| crystal | symmetry | case | theory | remark | result | measured |
|---|---|---|---|---|---|---|
| HfTi2N3 | C2/m | ε_biax = +1% in the (010) plane | PET-OMat-S (machine-learned potential) | - | strain energy 3.347 meV atom⁻¹; mean biaxial stress (tension positive) 5.026 GPa | - |
| CrRhNi2 | F222 | ε_biax = -2.4% in the (001) plane | PBEsol | doubtful: it relaxed to a cell whose proportions differ from the given one's by over 8% | mean atomic volume 11.2 A^3/atom | - |
| RbOsF6 | R-3m | - | r²SCAN | - | Voigt–Reuss–Hill shear modulus 9.02 GPa; Hill Young's modulus EH 23.73 GPa; stiffness matrix element C11 43.70 GPa; stiffness matrix element C12 17.43 GPa; stiffness matrix element C13 7.50 GPa; stiffness matrix element C33 41.85 GPa | - |
| V2CTe | P63/mmc | - | PET-MAD-S 1.6 (machine-learned potential) | - | lowest ω_opt(Γ) (< 0 if imaginary) 81.73 cm⁻¹ | - |
| K4Na5Fe3F18 | P-3m1 | - | PBE+U | - | a-axis length 5.912 Å; unit-cell edge length c 15.33 Å | - |
| LaSn | Cmcm | sheared by +4.5% between the [100] and [010] axes | LDA | - | DOS within ~0.2 eV of EF 0.799 states/eV per atom; ⟨vF⟩ 3.454 10⁵ m/s | - |
| SrPbTe2 | P4/mmm | constrained to the CaPbTe2 lattice | HSE06 | - | calculated direct band gap 1.401 eV | - |
| NaPrRuH6 | F-43m | - | GAM | - | mean atomic volume 11.1 A^3/atom | - |
| Al3P2As | P3m1 | - | GFN1-xTB (tight binding) | - | incompressibility 69 GPa | - |
| LaRuSn | P4/nmm | - | optB88-vdW | - | DOS within ~0.2 eV of EF 0.989 states/eV per atom | - |
| Ga2As2Se3Te3 | P2/m | +0.5% strain applied along the [010] axis | PBEsol | - | mean atomic volume 24.1 A^3/atom | - |
| SiGe | I-4 | - | AM05 | doubtful | electron band mass 0.26 mₑ | - |
| AgFe2SbTe4 | Aem2 | +1.2% biaxial strain in the (001) plane | HSE06 | - | total magnetic moment per atom 0.00 μ_B/atom | - |
| ZrCo6Ge6 | P6/mmm | - | r2SCAN+rVV10 | - | DOS within ~0.4 eV of EF 0.590 states/eV per atom | - |
| shandite-type Ni3In2Se2 | - | ε_biax = -1% in the (0001) plane | MACE-MPA-0 (machine-learned potential) | - | strain energy 1.269 meV atom⁻¹; mean biaxial stress (tension positive) -1.169 GPa | - |
| CsReF6 | R-3m | - | mTASK | - | maximum local spin moment 1.921 μ_B | - |
| C5FeO5 | C2/c | - | r2SCAN+rVV10 | - | mean atomic volume 14.7 A^3/atom | volume = 16.01 Å³/atom (diffraction) |
| Bi2Ge2O7 | Fd-3m | constrained to the Bi2Sn2O7 lattice | HSE06 | - | calculated band gap 2.90 eV | - |
| Mg2Hg2SSe3 | R3m | -0.75% uniaxial strain along [1-100] | PET-OMAD-S (machine-learned potential) | - | strain energy 0.181 meV atom⁻¹; axial stress under uniaxial loading (tensile positive) -0.286 GPa | - |
| AlBNP | P3m1 | - | revTPSS | - | DOS within ~0.4 eV of EF 0.127 states/eV per atom | - |
| HgGe2SnTe4 | Cmmm | - | PET-OMat-S (machine-learned potential) | - | Voigt–Reuss–Hill shear modulus 18.74 GPa; Hill Young's modulus EH 49.26 GPa; Hill-averaged Poisson ratio 0.314; longitudinal sound velocity vl (polycrystalline) 3.156 km s⁻¹; transverse elastic wave velocity in the polycrystal 1.643 km s⁻¹; elastic-constant Debye temperature TD 177.9 K | - |
| GaScAl2N4 | I-4m2 | - | MACE-MPA-0 (machine-learned potential) | - | mean atomic volume 9.7 A^3/atom | - |
| Sr3Al2Sn4 | C2/m | - | r²SCAN | - | calculated band gap 0.00 eV | - |
| K3InH2F4 | C2/m | - | PBEsol | without LO-TO splitting | maximum zone-center phonon frequency (no LO-TO splitting) 1610 cm⁻¹ | - |